Calculated properties

Within N12, stannite CZTS (remark: without LO-TO splitting) is found to have a top zone-centre optical mode of 351 cm^-1. In the lab, Cu2ZnSnS4 (I-4) shows a highest zone-centre phonon of 352 cm⁻¹ (single crystal, polarised Raman scattering).
Within HSE06, orthorhombic In2GaAlP4 [Pmm2, orthorhombic] is found to have a calculated electronic band gap of 2.1 eV. As measured, Al0.25Ga0.25In0.5P (alloy, F-43m) has a band gap of 2.25 eV (disordered alloy, at direct-indirect crossover composition).
orthorhombic Ti3WPd2 [Cmmm, orthorhombic] was studied in PBEsol, where its average volume per atom equals 15 Å3/atom.
CsN3 [R-3m] was studied in evGW0@r2SCAN, where its calculated lowest direct band-gap energy E_dir equals 7.056 eV.
Within PBEsol, Sc2SSe2 [Immm] is found to have an effective mass of electrons of 0.41 m_e.
Within HISS, B11 TiAg [P4/nmm] (+0.8% uniaxial strain along [110]) is found to have an average volume per atom of 17 Å3/atom. As measured, unstrained TiAg (P4/mmm) has a volume of 17.17 Å³/atom (diffraction).
cubic Ir7Zn [Fm-3m, cubic] was studied in PET-MAD-S 1.6 (machine-learned potential), where its modulus of rigidity (Hill average) equals 154.8 GPa, its modulus of elasticity (Hill average) equals 390.1 GPa, its stiffness matrix element C11 equals 422.1 GPa, its stiffness matrix element C12 equals 196.0 GPa, its stiffness matrix element C44 equals 191.0 GPa and its isotropic Poisson ratio (VRH) equals 0.260.
Within GFN1-xTB (tight binding), rhombohedral Bi3AsTe6 [R3m, rhombohedral] is found to have a lowest optical phonon frequency at Γ (imaginary shown as negative) of -39.31 cm^-1.